First-principles data

| Formula | Symmetry | Case | Theory | Remark | Result | observed |
|---|---|---|---|---|---|---|
| rhombohedral Na<sub>2</sub>Ni<sub>3</sub>SbO<sub>8</sub> | R-3m | - | CHGNet 0.3.0 (machine-learned potential) | - | volume 12 Å³ per atom | - |
| rhombohedral Sr<sub>3</sub>Mo<sub>2</sub>O<sub>9</sub> | R-3c | at p = 6 GPa | DFT-LDA | - | change in volume -5.016 % | - |
| monoclinic AlIn<sub>5</sub>As<sub>6</sub> | Cm | uniaxial strain ∥ [010]: -2% | PET-OMAD-S (machine-learned potential) | - | energy relative to the unstrained cell 2.536 meV/atom; uniaxial stress, positive in tension -1.475 GPa | - |
| monoclinic TaIrO<sub>4</sub> | P2<sub>1</sub>/c | at p = 20 GPa | DFT (PBEsol) | - | calculated smallest direct gap 0.781 eV | - |
| rhombohedral Sn<sub>2</sub>ZrTiO<sub>6</sub> | R3m | - | SevenNet-l3i5 (machine-learned potential) | - | volume 14 Å³ per atom | - |
| ZrGe2SiO8 | P3 | - | DFT (PBE) | - | density 2.718 g/cm³; mean distance to the nearest neighbour 1.718 Å; lattice constant a 5.402 Å; lattice constant c 9.493 Å; mean distance from the Zr site to its 4 nearest neighbours 1.956 Å | - |
| rhombohedral AgAl<sub>3</sub> | R-3m | in the unit cell of NiAl<sub>3</sub> | DFT (PBE) | - | mean distance to the nearest neighbour 2.635 Å; mean distance from the Ag site to its 6 nearest neighbours 2.654 Å | - |
| double perovskite Cs2AgAsCl6 | Fm-3m | +1.2% uniaxial strain along [001] | PET-MAD-S 1.6 (machine-learned potential) | - | energy relative to the unstrained cell 0.423 meV/atom; uniaxial stress, positive in tension 0.399 GPa | - |
| LaPO4 | I41/amd | - | HSE06@PBE | - | calculated smallest direct gap 7.868 eV | LaPO4 (P21/c): band gap 8.7 eV |
| trigonal CdHgZn<sub>2</sub>Se<sub>4</sub> | P3m1 | biaxial ε<sub>∥</sub> = +2%, (0001) plane | Stillinger-Weber (force field) | - | volume 26 Å³ per atom | - |
| rhombohedral GaAlN<sub>2</sub> | R3m | - | GW (G0W0@PBE) | - | calculated smallest direct gap 4.077 eV | - |
| Sn3GeS8 | - | sheet | r2SCAN meta-GGA | - | electron affinity 5.4 eV | - |
| tetragonal Li<sub>2</sub>MgZrO<sub>4</sub> | I-4m2 | uniaxial strain ∥ [001]: +1.6% | PBE0 | - | calculated band gap 5.5 eV | - |
| monoclinic In<sub>2</sub>Al<sub>2</sub>NAs<sub>3</sub> | Pm | uniaxial strain ∥ [100]: +2.4% | SevenNet-0 (machine-learned potential) | - | energy relative to the unstrained cell 1.350 meV/atom; uniaxial stress, positive in tension 0.864 GPa | - |
| hexagonal copper germanide (Cu<sub>3</sub>Ge) | P-6m2 | biaxial ε<sub>∥</sub> = +1.5%, (0001) plane | DFT (PBEsol) | - | lattice constant a 2.731 Å; lattice constant c 8.093 Å; density 8.362 g/cm³; mean distance to the nearest neighbour 2.543 Å; shortest distance from Cu to its first shell of neighbours 2.521 Å; longest distance from Cu to its first shell of neighbours 2.731 Å | - |
| hexagonal magnesium oxide (MgO) | P6<sub>3</sub>mc | - | r2SCAN meta-GGA | - | volume 12 Å³ per atom | MgO (Fm-3m): volume 9.34 Å³/atom (diffraction) |
| orthorhombic HfZrTi<sub>2</sub>Si<sub>8</sub> | C222 | - | DFT (PBEsol) | - | lattice constant a 4.912 Å; lattice constant b 8.721 Å; lattice constant c 8.404 Å; density 5.443 g/cm³; mean distance to the nearest neighbour 2.585 Å; shortest distance from Ti to its first shell of neighbours 2.609 Å | - |
| Ga6NP3Sb2 | P3m1 | - | r2SCAN meta-GGA | - | density 4.970 g/cm³; mean distance to the nearest neighbour 2.323 Å; lattice constant a 3.916 Å; lattice constant c 19.34 Å; mean distance from the Ga site to its first shell of neighbours 2.415 Å | - |
| orthorhombic zinc germanium nitride | - | uniaxial strain ∥ [010]: +3% | DFT-LDA | - | calculated smallest direct gap 1.672 eV | unstrained ZnGeN2 (orthorhombic, Pna21): band gap 3.3 eV (direct) |
| monoclinic AgHgAsS<sub>3</sub> | Cc | biaxial ε<sub>∥</sub> = +1.6%, (010) plane | r2SCAN meta-GGA | - | energy relative to the unstrained cell 1.965 meV/atom; mean in-plane stress, positive in tension 0.902 GPa | - |
| rhombohedral Al<sub>2</sub>AsSb | R3m | - | DFT-LDA | - | hole mass (harmonic mean over directions) 0.200 m_e | - |
| MnCr2S4 | C2/m | - | PW91+U | - | net moment 0.1 μB per atom | MnCr2S4 (Fd-3m): saturation moment per atom 0.1757 μB (single crystal, 1.8 K, SQUID magnetometry) |
| orthorhombic TiPdSi<sub>2</sub> | Pmc2<sub>1</sub> | - | SevenNet-l3i5 (machine-learned potential) | doubtful: it relaxed to a cell whose proportions differ from the given one's by over 8%; without LO-TO splitting | top optical phonon 435 cm⁻¹ | - |
| tetragonal Cr<sub>2</sub>SSe | P4mm | - | DFT-LDA | - | volume 17 Å³ per atom | - |
| HfZr3O8 | C2/m | - | PBE0@PBE | - | calculated band gap 6.4 eV | - |
| trigonal GaInSb<sub>2</sub> | P3m1 | - | DFT (PBE) | without LO-TO splitting | top optical phonon 214 cm⁻¹ | - |
| InScN2 | P3m1 | at 9 GPa | DFT (PBEsol) | - | change in volume -10.37 % | - |
| hcp magnesium | - | biaxial ε<sub>∥</sub> = -1.6%, (11-20) plane | vdW-DF-cx | without LO-TO splitting | top optical phonon 245 cm⁻¹ | unstrained Mg (hcp, P63/mmc): highest zone-centre phonon 7.23 THz (290 K, Γ3+ mode, from force-constant fit to measured phonon data) |
| tetragonal Sr<sub>2</sub>CrMoO<sub>8</sub> | I-4m2 | - | MS2 | doubtful: it includes the strain energy of another functional's geometry | energy of formation -2.4 eV per atom | - |
| trigonal BaAlGeH | P3m1 | - | DFT (PBEsol) | doubtful | static permittivity 20 | - |
| cubic Zn<sub>3</sub>NCl<sub>3</sub> | Pm-3m | - | PET-OMat-S (machine-learned potential) | - | bulk modulus 68 GPa | - |
| rhombohedral Mg<sub>3</sub>Al<sub>2</sub>O<sub>6</sub> | R3m | (0001)-plane biaxial strain: +1.6%, cell clamped out of plane | PET-MAD-S 1.6 (machine-learned potential) | - | energy relative to the unstrained cell 6.371 meV/atom; mean in-plane stress, positive in tension 5.885 GPa | - |